Simulation summary

MoRhCo2 (P3m1), (11-20) surface, 6.6 Å film by r²SCAN+rVV10 -> net magnetization 1.0 μB per atom
MgVI4 (P2/m) by rVV10 -> net magnetization 0.5 μB per atom
NbVW2O10 (C2) by HSE -> net magnetization 0.1 μB per atom
ThCr2Si2-type RbCo2Se2(101) surface (I4/mmm), slab thickness = 11.0 Å by r²SCAN -> net magnetization 1.0 μB per atom
Co4NiIn5 (P4/mmm) by HSE -> net magnetization 0.6 μB per atom
MnPt3Sb8(0001) surface (R-3), slab thickness = 3.7 Å by HSE (remark: not the ground state) -> net magnetization 0.2 μB per atom
Sr2MnO3F(100) surface (P4/nmm), slab thickness = 3.8 Å by r²SCAN (remark: not the ground state) -> net magnetization 0.6 μB per atom
Co2AgAl3(110) surface (P4/mmm), slab thickness = 4.0 Å by GGA-PBEsol -> net magnetization 0.2 μB per atom
MgMnBi2S4Br2(010) surface (C2/m), slab thickness = 7.8 Å by HSE (remark: not the ground state) -> net magnetization 0.5 μB per atom
MnNi3Ga (C2/c), (110) surface, 7.8 Å film by HSE -> net magnetization 1.2 μB per atom
Pd2NiAu(11-20) surface (R-3m), slab thickness = 9.6 Å by HSE (remark: doubtful: the cells may be in different spin or electronic states, so their differences needn't come from the stated change) -> net magnetization 0.4 μB per atom
MnNiSn(11-20) surface (P63/mmc), slab thickness = 8.6 Å by GGA-PBEsol -> net magnetization 1.2 μB per atom
MnCo3 (I4/mmm) by HSEsol -> net magnetization 2.3 μB per atom; vs experiment: Co0.75Mn0.25 (alloy, Fm-3m): saturation moment per atom 0.5 μB (magnetisation)
RhPd4Ni4, (100)-oriented slab, ≈8-Å-thick layer with the outermost Ni substituted by Pt, indices in the ordered crystal's lattice basis by HSE -> net magnetization 0.7 μB per atom
ErZn, (110)-oriented slab, thickness ≈ 7 Å, Lu substituted for the outermost Er by GGA-PBEsol (remark: doubtful) -> net magnetization 0.4 μB per atom
MnCoGe(10-10) surface (P63/mmc), slab thickness = 7.0 Å by GGA-PBEsol -> net magnetization 1.1 μB per atom
BaMn2Bi2 (I4/mmm), (101) surface, 12.9 Å film by GGA-PBEsol (remark: not the ground state) -> net magnetization 1.2 μB per atom
ZrFeSb (P63mc) by r²SCAN -> net magnetization 0.5 μB per atom
Rh4CoNi4(110) surface (I4/mmm), slab thickness = 10.8 Å by TM -> net magnetization 0.8 μB per atom
CaMn2Sb2(11-20) surface (P-3m1), slab thickness = 6.3 Å by GGA-PBEsol (remark: not the ground state) -> net magnetization 1.2 μB per atom
holmium phosphate (I41/amd) by GGA-PBEsol -> net magnetization 0.7 μB per atom
Fe3Co2Pd (P4/mmm) by r²SCAN -> net magnetization 2.2 μB per atom
TiCoNiCu(110) surface (P4mm), slab thickness = 6.3 Å by mBEEF -> net magnetization 0.2 μB per atom
MnRuNiGa (F-43m) by r²SCAN -> net magnetization 1.0 μB per atom
IrCo2Al, (110) film, about 7 Å thick, with Ag for the outermost Al by SOGGA -> net magnetization 0.4 μB per atom
Np2TaRh9 (P-3m1) by SOGGA (remark: doubtful: the cell isn't fully relaxed) -> net magnetization 0.0 μB per atom
neptunium dodecaboride(001) surface (Fm-3m), slab thickness = 7.4 Å by GGA-PBEsol (remark: doubtful) -> net magnetization 0.2 μB per atom
KLiMnCl6 (P312) by HSE12s -> net magnetization 0.3 μB per atom
RhCo2(100) surface (P4/nmm), slab thickness = 3.9 Å by optPBE-vdW -> net magnetization 1.3 μB per atom
CoS2 (Pa-3) by HSEsol -> net magnetization 0.3 μB per atom; vs experiment: saturation moment per atom 0.28 μB (bulk, printed per Co atom)
V2Pd5(001) surface (C2/c), slab thickness = 10.4 Å by TASK -> net magnetization 0.7 μB per atom
La6GaSn2, (10-10)-oriented slab, ≈7-Å-thick layer with the outermost La substituted by Ce, indices in the ordered crystal's lattice basis by GGA-PBEsol -> net magnetization 0.4 μB per atom